Calculated properties

r2SCAN+U predicts that HgCr2O4 (space group Fd-3m) has a cell volume per atom of 12 Å3/atom. Experimentally, it has a volume of 11.53 Å³/atom (293 K, diffraction).
r2SCAN meta-GGA predicts that Dy2CoMnO6 (space group P21/m) (remark: 4f moments left out) has a site magnetic moment (max.) of 2.62 Bohr magnetons, a net magnetization of 0.00 T and an E(lowest non-FM order) − E(FM) of -6 meV per magnetic atom.
r2SCAN+rVV10 gives calcite-type ferric borate a ρ of 4.29 g cm⁻³, a formation energy with respect to competing phases of -3 meV per atom and a cohesive energy of 6.12 eV atom⁻¹. In the lab, it shows a density of 4.28 g/cm³ (trigonal, 298 K, X-ray density).
r2SCANh gives As2CrO7 (space group No. 4) a cell volume per atom of 13 Å3/atom.
r2SCAN meta-GGA gives barium pyrosulfate (BaS2O7) (space group No. 5) a formation energy from the elements of -1.9 eV atom⁻¹.
r2SCAN+D4, harmonic gives Al(OH)3 (space group R3c) a lowest optical phonon frequency ω_opt(Γ) in r2SCAN (< 0 if imaginary) of 114 cm⁻¹, a highest zone-centre mode frequency from r²SCAN, neglecting LO–TO splitting of 3613 cm⁻¹, a lowest cell-doubling phonon frequency (r2SCAN, negative if imaginary) of 139 cm⁻¹, a softest unstable phonon frequency calculated with the r2SCAN functional (negative, or 0 if there is none) of 0 cm⁻¹, a r²SCAN maximum phonon frequency ω_max of 3630 cm⁻¹ and an average phonon frequency (r2SCAN) of 1002 cm⁻¹. Experiment gives Al(OH)3 (gibbsite, P21/c) a highest zone-centre phonon of 3620 cm⁻¹ (powder, infrared spectroscopy).
HSE06 with spin-orbit coupling gives IrPTi (space group No. 216) a calculated energy band gap of 1.7 eV.
r2SCAN meta-GGA gives SrAu4Cd2 (space group I4/mmm) a formation energy from the elements of -0.5 eV atom⁻¹.